| Formula | Space group | Case | experiment | Functional | Remark | Result |
|---|---|---|---|---|---|---|
| SrCuO2 | Cmcm | at 5 GPa | SrCuO2 (Cmcm) at ambient pressure: highest zone-centre phonon = 580 cm⁻¹ (single crystal, polarized far-infrared reflectivity fit) | PBEsol | without LO-TO splitting | highest Γ-point phonon frequency 593 1/cm |
| MgAg$_2$GeS$_4$ | P$\bar{4}$2m | - | - | LDA | - | enthalpy of formation -0.58 eV atom⁻¹ |
| Nb$_3$WB$_4$ | Cm | - | - | HSE06 | - | B$_0$ 307 GPa |
| AuPd$_2$In | P4/mmm | - | - | LDA | without LO-TO splitting | highest Γ-point phonon frequency 201 1/cm |
| Zr$_2$CO | R$\bar{3}$m | +1% [0001] uniaxial strain, lateral dimensions fixed | - | PBEsol | - | resistivity ρ at 300 K 15.4 μΩ cm |
| Sr$_2$MnO$_2$Cl$_2$ | I4/mmm | +1.6% [001] uniaxial strain, lateral dimensions fixed | - | r²SCAN | - | lowest zone-center optical phonon frequency (negative if imaginary) 86.76 1/cm |
| MgSn$_2$ | P$\bar{6}$2m | - | - | r²SCAN | - | cell volume per atom 25.0 Å³ per atom |
| orthorhombic K₂RbF₃ | Immm | - | - | r²SCAN | - | cell volume per atom 20.9 Å³ per atom |
| Ir4NiSi2 | R-3m | +4.5% biaxial strain in the (0001) plane, other dimensions held | - | PET-OMAD-S (machine-learned potential) | - | lowest zone-center optical phonon frequency (negative if imaginary) 69.08 1/cm |
| Sc2AlO | P63/mmc | - | - | HSE12s | without LO-TO splitting | highest Γ-point phonon frequency 431 1/cm |
| Ca$_3$SnF$_2$ | Cmcm | +1.6% biaxial strain parallel to (001) | - | PET-MAD-S 1.6 (machine-learned potential) | - | cell volume per atom 23.7 Å³ per atom |
| GeSnSSe | Cm | - | - | PBEsol | - | mean distance between the Ge site and its first-shell neighbors 2.658 Å |
| ZnIn$_2$SnO$_6$ | R3 | +1.2% uniaxial deformation along [0001] | - | r²SCAN0 | - | calculated minimum direct band gap 4.087 eV |
| Fe$_2$Ni | Fd$\bar{3}$m | - | - | optB86b-vdW | - | magnetic moment per atom 1.59 Bohr magnetons per atom |
| ZrW5N6 | P-3m1 | - | - | r²SCAN | - | enthalpy of formation -0.14 eV atom⁻¹ |
| CdZn$_6$S$_7$ | R3m | - | - | PBEsol | - | theoretical density 4.338 g/cm³; mean nearest-neighbour distance 2.328 Å; a 3.826 Å; unit-cell edge length c 66.05 Å; mean bond length between the S site and its 4 nearest neighbours 2.350 Å |
| InFeB$_2$O$_6$ | R$\bar{3}$ | +2% uniaxial deformation along [11$\bar{2}$0] | - | r²SCAN+rVV10 | not the ground state | calculated bandgap 1.63 eV |
| InBiOTe | Cmme | under 1.5 GPa pressure | - | LDA | - | density of states N(E) averaged over approximately E$_F$ ± 0.2 eV 0.444 states/eV per atom |
| Sc3AlGeO8 | Cm | - | - | DD-r²SCANH | - | calculated minimum direct band gap 6.508 eV |
| ZrTi5O3 | P31m | - | - | PBEsol+DMFT | - | calculated bandgap 0.00 eV |
| CdI2-type hafnium diselenide | - | -1.2% biaxial strain parallel to (0001) | - | r²SCAN+D3(BJ)+SOC | - | cell volume per atom 24.7 Å³ per atom |
| Y2OS2 | Cmc21 | - | - | rVV10 | - | effective mass of electrons 0.62 m0 |
| MgMnCo$_2$ | P4/mmm | - | - | r²SCAN | - | a 2.863 Å; unit-cell edge length c 6.098 Å; theoretical density 6.548 g/cm³; mean nearest-neighbour distance 2.476 Å; shortest Co nearest-neighbour distance 2.412 Å; maximum first-shell bond length around cobalt 2.863 Å |
| In$_4$GaAs$_2$Bi$_3$ | R3m | - | - | LDA | - | cell volume per atom 31.7 Å³ per atom |
| MgCd3Te4 | P-43m | - | - | PET-OMAD-S (machine-learned potential) | - | cell volume per atom 34.0 Å³ per atom |
| Pd$_4$GeSi | P4/mmm | - | - | HSE06 | - | B$_0$ 159 GPa |
| MnFe$_2$Al$_3$ | P4/mmm | under 12 GPa pressure | - | PET-OMat-S (machine-learned potential) | without LO-TO splitting | highest Γ-point phonon frequency 382 1/cm |
| chalcopyrite CuGaSe2 | I-42d | +1% biaxial strain in the (100) plane | - | optB88-vdW | - | lowest zone-center optical phonon frequency (negative if imaginary) 52.04 1/cm |
| K$_2$AgSb | Cmcm | -2.25% [100] uniaxial strain, lateral dimensions fixed | - | r²SCAN | - | mean nearest-neighbour distance 3.105 Å; shortest Sb nearest-neighbour distance 2.702 Å; maximum first-shell bond length around antimony 2.702 Å |
| MgPt$_2$In | Fm$\bar{3}$m | - | - | r²SCAN | - | enthalpy of formation -0.72 eV atom⁻¹ |
| Sn$_3$S$_2$Se$_4$ | P3m1 | - | - | optB88-vdW | - | effective mass of electrons 0.35 m0 |
| InAl4NAs4 | Imm2 | - | - | optB88-vdW | doubtful | orientationally averaged effective hole mass (harmonic average) 0.166 m0 |